Computed values

Formula  Symmetry  Functional  Remark  Volume per atom [Å^3/atom]  measured
SnCuNiRh  F-43m, #216  DFT-PBEsol  -  14  -
Zn3CdSe3Te  R3m, #160  PET-MAD-S 1.6 (machine-learned potential)  -  26  -
Pt4Hf  I4/m, #87  DFT-r2SCAN  -  16  -
Zn2Ag4Y  I4/mmm, #139  DFT-HSE06  -  19  -
L12 Rh3Sc  -  rVV10  -  16  volume = 14.83 Å³/atom (diffraction)
Al5Ag3  P2/m, #10  EAM (force field)  doubtful: it relaxed to a cell whose proportions differ from the given one's by over 8%  17  -
La7Al  Fm-3m  DFT-r2SCAN  -  33  -
Mo2AsP  Imm2  HISS  -  15  -